## Mn₃Co₄Al (Cmcm)
r2SCAN meta-GGA results
magnetization M: 1.51 μB/atom

## Sc₃HfZn₄ (P4/mmm)
HSE06 hybrid DFT results
frequency of the lowest Γ-point optical mode (negative values denote imaginary frequencies): 75.02 cm⁻¹

## Mg₃LaY₂Ag₃ (Amm2)
DFT (PBEsol) results
a-axis lattice constant: 3.985 Å
lattice constant b: 13.55 Å
cell parameter along the c axis: 7.847 Å
ρ: 5.592 g/cm3
⟨d_NN⟩: 2.905 Å

## C₁₆H₁₁BrO (P2₁/c)
r²SCAN+rVV10 results
calculated bandgap: 2.00 eV

## Ba2ZrO2Se2 (I4/mmm)
mBEEF results
remark: doubtful
average electron effective mass: 0.61 mₑ

## Ba2Cu3 (R-3m)
vdW-DF results
electronic DOS in a window of about ±0.2 eV centered on the Fermi energy: 0.511 states/eV per atom

## PbF₄ (C2/c)
HSE06+D3 results
calculated E_g (direct): 3.449 eV

## BaCaRuAlO₆ (F-43m)
HSE06 hybrid DFT results
remark: not the ground state
magnetization M: 0.30 μB/atom

## K₃AuGe₄ (Pmmn)
r2SCAN meta-GGA results
ρ: 4.140 g/cm3
⟨d_NN⟩: 2.840 Å
a-axis lattice constant: 6.690 Å
lattice constant b: 11.89 Å
cell parameter along the c axis: 6.098 Å
mean bond length between the K site and its 12 nearest neighbours: 3.673 Å
expt.: a = 6.655, b = 11.911, c = 6.081 Å (on the paper's own axes)

## MgCd3O4 (Cmmm), Immm order
r2SCAN meta-GGA results
E_form: -1.62 eV atom⁻¹

## In₃GaP₃As (Cm), lattice parameters set to In₃GaP₃Sb values
HSE06 hybrid DFT results
calculated bandgap: 0.79 eV

## Cr₂GaN (R-3m)
MACE-MPA-0 (machine-learned potential) results
Hill shear modulus: 62.25 GPa
E_VRH: 161.2 GPa
structural energy difference relative to the P63/mmc form: 13.19 meV per atom
Voigt-Reuss-Hill Poisson ratio ν_VRH: 0.295
longitudinal wave velocity of the polycrystalline aggregate: 5.489 km s⁻¹
S-wave velocity of the polycrystalline material: 2.961 km s⁻¹

## urea phase IV (CH₄N₂O), at 1 GPa
r²SCAN+D3(BJ) results
frequency of the lowest Γ-point optical mode (negative values denote imaginary frequencies): 89.83 cm⁻¹

## V₇Co (I4/mmm)
HSE06 hybrid DFT results
bulk modulus B: 221 GPa

## Hf₄Mo (R-3m)
SG4 results
electronic DOS in a window of about ±0.2 eV centered on the Fermi energy: 0.874 states/eV per atom
Hill shear modulus: 51.03 GPa
E_VRH: 135.2 GPa
elastic stiffness coefficient c11: 199.0 GPa
elastic stiffness coefficient c12: 90.12 GPa
elastic stiffness coefficient c13: 84.83 GPa

## Cd3Hg2Zn3S8 (P3m1)
r2SCAN meta-GGA results
volume: 23.3 Å³/atom

## LaIrAl (P-62m)
SevenNet-l3i5 (machine-learned potential) results
volume: 21.1 Å³/atom

## La₃Zn₂Hg₄ (C2/m)
DFT (PBEsol) results
volume: 24.1 Å³/atom

## Hf₃TaNi₄ (P4/mmm)
TM results
electronic DOS in a window of about ±0.2 eV centered on the Fermi energy: 0.997 states/eV per atom

## YGaI₂Cl₂ (P-1), +1% (001) biaxial strain
r²SCAN+rVV10 results
remark: doubtful
harmonic mean of the directional hole effective masses: 0.804 mₑ

## ScAl₃N₄ (R3m), -2.25% (11-20) biaxial strain
DFT (PBEsol) results
volume: 11.1 Å³/atom

## MgSnZnSe₃ (P3m1)
DFT (PBEsol) results
volume: 21.7 Å³/atom

## TiTaO₄ (P2/c)
LAK results
electronic DOS in a window of about ±0.4 eV centered on the Fermi energy: 0.247 states/eV per atom
spin polarization ratio near the Fermi energy: 90.24 %
highest spin moment of any atom: 0.844 μB

## IrCu2Ni (I4/mmm), -2.4% biaxial strain in the (100) plane
N12 results
magnetization M: 0.14 μB/atom

## Mn2PdIn (F-43m)
SevenNet-l3i5 (machine-learned potential) results
volume: 16.4 Å³/atom

## CrRuFe2P4 (Pm)
MACE-MPA-0 (machine-learned potential) results
Hill shear modulus: 99.70 GPa
E_VRH: 253.6 GPa
Voigt-Reuss-Hill Poisson ratio ν_VRH: 0.272
longitudinal wave velocity of the polycrystalline aggregate: 6.861 km s⁻¹
S-wave velocity of the polycrystalline material: 3.842 km s⁻¹
Debye temperature (elastic): 557.0 K

## Ti₂Ru₃Ni₂Al₃ (P4mm)
PBEsol+SOC results
electronic DOS in a window of about ±0.2 eV centered on the Fermi energy: 0.376 states/eV per atom

## Sr2Ti2As2OF2 (I4/mmm)
DFT-LDA results
electronic DOS in a window of about ±0.2 eV centered on the Fermi energy: 0.431 states/eV per atom

## TiSiGe (P2/c), -4.5% (010) biaxial strain
optB88-vdW results
electronic DOS in a window of about ±0.4 eV centered on the Fermi energy: 0.389 states/eV per atom

## VCoGe2 (P4/nmm), +1% biaxial strain in the (001) plane
HISS results
calculated bandgap: 0.00 eV

## GeSi₇ (Cm)
r2SCAN meta-GGA results
min. Ge–1NN distance: 2.386 Å
longest Ge–X distance (X = first-shell neighbor): 2.401 Å

## SrLa₂HfO₆ (R-3)
MACE-MPA-0+D3(BJ) (machine-learned potential) results
E_form: -3.57 eV atom⁻¹